Calculated properties

Task: estimate the r²SCAN+DMFT at 600 K with a fixed double counting, paramagnetic result for LaCoGeN (P4/nmm, No. 129).
Answer: DMFT bandgap Eg in the PM phase 0.0 eV, correlation-induced mass enhancement calculated with DMFT 1.23, DMFT instantaneous local magnetic moment 1.384 Bohr magnetons and DMFT persistent local moment 0.14 Bohr magnetons

Task: estimate the r²SCAN+DMFT at 833 K with U = 11.7 eV, J = 0.93 eV and a fixed double counting, paramagnetic result for Ni6AlSi (P4/mmm, No. 123) (u: 11.7, j: 0.93, double counting: fixed, bands: r2scan, kelvin: 833).
Answer: DMFT bandgap Eg in the PM phase 0.0 eV and largest persistent on-site moment along one axis in the paramagnetic DMFT solution 0.20 Bohr magnetons

Q: What does r²SCAN+DMFT at 600 K with a fixed double counting, paramagnetic give for ZrTa2C3 (P-3m1) (double counting: fixed, bands: r2scan, kelvin: 600)?
A: The DMFT bandgap Eg in the PM phase is 0.0 eV, the correlation-induced mass enhancement calculated with DMFT is 1.03, the largest persistent on-site moment along one axis in the paramagnetic DMFT solution is 0.00 Bohr magnetons and the largest DMFT instantaneous local moment m_inst along the spin quantisation axis is 1.60 Bohr magnetons.

Task: estimate the PBEsol+DMFT at 600 K with J = 0 eV and a fixed double counting, paramagnetic result for L10 titanium monoaluminide (j: 0.0, double counting: fixed, bands: pbesol, kelvin: 600).
Answer: DMFT bandgap Eg in the PM phase 0.0 eV, correlation-induced mass enhancement calculated with DMFT 1.18, Sommerfeld coefficient γ per formula unit from DMFT 4.7 mJ/(mol K²), largest persistent on-site moment along one axis in the paramagnetic DMFT solution 0.13 Bohr magnetons and largest DMFT instantaneous local moment m_inst along the spin quantisation axis 1.48 Bohr magnetons
Experiment gives TiAl (phase not stated) a band gap of 0 eV (metallic, no gap).

Q: What does r²SCAN+DMFT at 600 K with J = 0.61 eV and a fixed double counting, paramagnetic give for Heusler Co2MnGa (Fm-3m) (j: 0.61, double counting: fixed, bands: r2scan, kelvin: 600)?
A: The DMFT bandgap Eg in the PM phase is 0.0 eV.
In experiments on Co2MnGa (Fm-3m), the band gap is 0 eV (a metal, no gap).

Q: What does r²SCAN+DMFT at 600 K with J = 0.2 eV, paramagnetic give for AlRu2O6 (P42/mnm) (j: 0.2, double counting: following, bands: r2scan, kelvin: 600)?
A: The DMFT bandgap Eg in the PM phase is 0.0 eV, the correlation-induced mass enhancement calculated with DMFT is 1.39, the Sommerfeld coefficient γ per formula unit from DMFT is 31.7 mJ/(mol K²), the largest persistent on-site moment along one axis in the paramagnetic DMFT solution is 0.38 Bohr magnetons and the largest DMFT instantaneous local moment m_inst along the spin quantisation axis is 1.57 Bohr magnetons.

Task: estimate the r²SCAN+DMFT at 600 K with a fixed double counting, paramagnetic result for YMn2Co4Ge6 (Cmmm, No. 65) (double counting: fixed, bands: r2scan, kelvin: 600).
Answer: DMFT bandgap Eg in the PM phase 0.0 eV, largest persistent on-site moment along one axis in the paramagnetic DMFT solution 2.35 Bohr magnetons and largest DMFT instantaneous local moment m_inst along the spin quantisation axis 2.85 Bohr magnetons

Task: estimate the PBEsol+DMFT at 600 K with a fixed double counting, paramagnetic result for Mn3Os5 (Cmmm, No. 65) (double counting: fixed, bands: pbesol, kelvin: 600).
Answer: DMFT bandgap Eg in the PM phase 0.0 eV, correlation-induced mass enhancement calculated with DMFT 2.60, Sommerfeld coefficient γ per formula unit from DMFT 69.2 mJ/(mol K²), DMFT persistent local moment 1.84 Bohr magnetons and largest DMFT instantaneous local moment m_inst along the spin quantisation axis 2.66 Bohr magnetons